Formula, Symmetry, System, Functional, Remark, Result, observed
tetragonal AlGaSe5, "I-4, No. 82", -, TM, -, atomic volume 23.6 Å3/atom, -
monoclinic ordered In1.5Al0.5NAs, "Cm, No. 8", -, PET-OMat-S (machine-learned potential), -, softest optical mode frequency at q = 0 (negative if unstable) 39.77 cm⁻¹, -
trigonal Cs3F2Br, "P-3m1, No. 164", under biaxial strain of -3% in the (10-10) plane, HSE06, -, calculated band gap 5.53 eV, -
InGa3Sb3As, Pm, -, r²SCAN, -, average distance d_avg from Sb to the 4 nearest atoms 2.684 angstrom; average distance d_avg from As to the 4 nearest atoms 2.560 angstrom, -
zinc-blende CdS, "F-43m, No. 216", -, vdW-DF2, -, atomic volume 28.0 Å3/atom, volume 24.81 Å³/atom (diffraction)
monoclinic Fe8CoNi3, "C2/m, No. 12", -, SevenNet-l3i5 (machine-learned potential), -, atomic volume 11.7 Å3/atom, -
Zn4Se3Te, R3m, -, PET-OMat-S (machine-learned potential), -, bulk elastic modulus 51 GPa, -
trigonal BaIrRhO6, "P312, No. 149", +0.5% uniaxial strain parallel to [0001], HISS+SOC, doubtful, calculated Eg^dir 0.511 eV, -
tetragonal MgLaGa2, "P4/mmm, No. 123", -, GGA-PBEsol, without LO-TO splitting, maximum zone-center phonon frequency (no LO-TO splitting) 223 cm⁻¹, -
bromargyrite (AgBr), -, -, r²SCAN, -, "average ε∞ 5.226; n_avg (long-wavelength limit, mean over directions) 2.286; ne − no 0.000", "electronic permittivity 4.6 (table mostly at 300 K), refractive index 2.2 (at 10000 nm)"
cubic WRu2Zn, "Fm-3m, No. 225", -, GGA-PBEsol, -, atomic volume 13.9 Å3/atom, -
SnSiGe2, R3m, -1.5% biaxial strain in the (0001) plane, AM05, -, atomic volume 24.7 Å3/atom, -
tetragonal Sc2ZrZn3, "P4/mmm, No. 123", -, r²SCAN, -, formation energy -0.38 eV per atom, -
monoclinic Zn2Sb2O7, "C2/m, No. 12", -, r2SCAN+D3(BJ)-ATM, -, atomic volume 14.0 Å3/atom, -
trigonal Mo4W5, "P-3m1, No. 164", under +1.5% shear between [1-100] and [0001], GGA-PBEsol, -, N(E) within ~0.2 eV of EF 0.512 states/eV per atom; strain energy per atom 1.754 meV per atom; tangential stress 2.389 GPa, -
orthorhombic ZrMoN2, "Amm2, No. 38", -, HSE06, -, calculated band gap 0.00 eV, -
rhombohedral ordered InP0.5As0.5, "R3m, No. 160", under biaxial strain of +1% in the (0001) plane, GGA-PBEsol, -, strain energy per atom 2.058 meV per atom; average in-plane stress (σxx + σyy)/2 (tensile > 0) 1.212 GPa, -
tetragonal PtGaSi, "P4/nmm, No. 129", -, optB86b-vdW, -, atomic volume 16.9 Å3/atom, -
A15 Ta3Sn, -, -1.5% uniaxial strain parallel to [111], HSE06, -, calculated band gap 0.00 eV, "unstrained Ta3Sn (A15, Pm-3n): band gap 0 eV (a metal, no gap)"
trigonal ordered Cs0.5Li2.5Bi, "P3m1, No. 156", -, PET-MAD-S 1.6 (machine-learned potential), -, atomic volume 28.6 Å3/atom, -
triclinic GaPS2TeSe, "P1, No. 1", -, GGA-PBEsol, -, bulk elastic modulus 22 GPa, -
tetragonal SrCuO2, -, +1.5% uniaxial strain parallel to [100], r²SCAN, -, atomic volume 13.2 Å3/atom, -
triclinic Pd7PtIn4, "P-1, No. 2", -, HSE06, -, atomic volume 16.6 Å3/atom, -
orthorhombic ordered In0.25Ga0.75P0.25Sb0.5As0.25, "Pmm2, No. 25", -, SevenNet-l3i5 (machine-learned potential), -, softest optical mode frequency at q = 0 (negative if unstable) 56.46 cm⁻¹, -
hexagonal Ir7Ru, "P-6m2, No. 187", -, GGA-PBEsol, -, bulk elastic modulus 384 GPa, -
4H-ZnS, "P6_3mc, No. 186", external pressure of 5 GPa, HSE06, -, calculated Eg^dir 3.624 eV, "ZnS (4H, P63mc) at ambient pressure: band gap 3.85 eV"
rhombohedral CsInBr2, "R-3m, No. 166", "under biaxial strain of +2.25% in the (0001) plane, other dimensions fixed", HSE06, -, calculated band gap 3.49 eV, -
trigonal In3Al3Sb2As4, "P3m1, No. 156", -, GGA-PBEsol, -, atomic volume 27.5 Å3/atom, -
AsSeCl, P3m1, -, LDA, -, calculated band gap 0.98 eV, -
ScAgS2, C2, -, vdW-DF3-opt1, -, formation energy -1.37 eV per atom, -
rhombohedral ordered CdS0.75Se0.125Te0.125, "R3m, No. 160", -, Stillinger-Weber (force field), without LO-TO splitting, maximum zone-center phonon frequency (no LO-TO splitting) 374 cm⁻¹, -
Pb4S2SeTe, Cm, -, optB88-vdW, doubtful: it relaxed to a cell whose proportions differ from the given one's by over 8%, atomic volume 36.6 Å3/atom, -